According to r2SCAN+rVV10, tetragonal BiOI (space group P4/nmm, #129) has a volume of 24.5 Å³/atom. Experimentally, it has a volume of 24.16 Å³/atom (diffraction). At the GGA-PBE level, WP2 (space group Cmc21, #36) shows a net magnetic moment of 0.00 μB/atom.